PET-OMat-S (machine-learned potential) run on tetragonal In5Pd (space group P4/mmm, tetragonal), -0.75% uniaxial strain along [110] finished: volume per atom = 26.8 Å³/atom
PET-OMat-S (machine-learned potential) run on orthorhombic AlAg3S4 (space group Fmm2, orthorhombic) finished: volume per atom = 22.4 Å³/atom
HSE06 run on L12 SnPt3 (space group Pm-3m, cubic), -2% uniaxial strain along [111] finished: volume per atom = 16.1 Å³/atom; vs measured: unstrained SnPt3 (Pm-3m): volume = 16.00 Å³/atom (diffraction)
LAK run on trigonal B6P3AsSb2 (space group P3m1, trigonal) finished: volume per atom = 14.5 Å³/atom
MACE-MPA-0 (machine-learned potential) run on tetragonal Co4HfGe6 (space group I-42m, tetragonal), +0.5% uniaxial strain along [110] finished: volume per atom = 14.8 Å³/atom
HSE06 run on hexagonal In3Cu2Ti3 (space group P-62m, hexagonal), +0.8% biaxial strain in the (0001) plane (remark: doubtful) finished: volume per atom = 17.5 Å³/atom
PBEsol run on rock-salt rubidium chloride (space group Fm-3m, cubic) finished: volume per atom = 35.0 Å³/atom; vs measured: volume = 35.63 Å³/atom (diffraction)
PBEsol run on tetragonal Pb4CdTe5 (space group I4/mmm, tetragonal) finished: volume per atom = 32.2 Å³/atom
vdW-DF2 run on CrPt5 (space group P4/mmm), +0.5% biaxial strain in the (001) plane finished: volume per atom = 16.6 Å³/atom
r2SCAN run on YAuGa (space group C2/m) finished: volume per atom = 20.6 Å³/atom
SG4 run on tetragonal CdPt5Si (space group P4/mmm, tetragonal) finished: volume per atom = 15.6 Å³/atom
optPBE-vdW run on trigonal Mo2VZrN4 (space group P3m1, trigonal) finished: volume per atom = 10.4 Å³/atom
r2SCAN run on tetragonal RhSc2Mg (space group P4/mmm, tetragonal) finished: volume per atom = 20.1 Å³/atom
PET-OMat-S (machine-learned potential) run on rhombohedral AlB6P7 (space group R3, rhombohedral) finished: volume per atom = 12.9 Å³/atom
PET-OMat-S (machine-learned potential) run on Nb4C3P (space group R-3m) finished: volume per atom = 12.7 Å³/atom
PBEsol run on monoclinic Au2PtLa (space group C2/c, monoclinic), +1.6% uniaxial strain along [100] finished: volume per atom = 21.2 Å³/atom